DFT results

PET-MAD-S 1.6 (machine-learned potential) gives orthorhombic ordered MgS0.5Se0.5 [#59] a V/N of 19 A^3/atom. PBEsol gives tetragonal silver thiophosphate (Ag3PS4) [#121] (-3% biaxial strain parallel to (001)) a V/N of 20 A^3/atom. When unstrained Ag3PS4 (Pmn21) is measured, the volume is 21.32 Å³/atom (diffraction). rVV10 predicts that rhombohedral Si7C5Ge2 [#160] (under 4 GPa pressure) has a V/N of 13 A^3/atom. PBEsol predicts that TaTiPt2 [P4/mmm] has a V/N of 16 A^3/atom. r2SCAN50 predicts that HgGaSbSe [R3m] has a V/N of 28 A^3/atom. LDA predicts that monoclinic YAlN2 [#12] has a V/N of 11 A^3/atom. MS1 gives NaCl-type molybdenum mononitride a V/N of 10 A^3/atom. Experimentally, MoN (P63mc) has a volume of 10.01 Å³/atom (diffraction). PBEsol gives tetragonal Ti4RuAu [#123] (uniaxial strain ∥ [001]: +2.4%) a V/N of 16 A^3/atom. PBEsol predicts that orthorhombic WAlO4 [#65] (+0.75% biaxial strain parallel to (001)) has a V/N of 10 A^3/atom. Experimentally, unstrained WAlO4 (C2/m) has a volume of 9.78 Å³/atom (diffraction). PBEsol predicts that trigonal Gd2CN2O2 [#164] (-0.75% biaxial strain parallel to (0001)) has a V/N of 14 A^3/atom. PBEsol gives In2VF6 [C2/m] (spins alternating (001) planes) a V/N of 16 A^3/atom. vdW-DF3-opt1 predicts that Hf3Se2Te4 [P-3m1] has a V/N of 28 A^3/atom.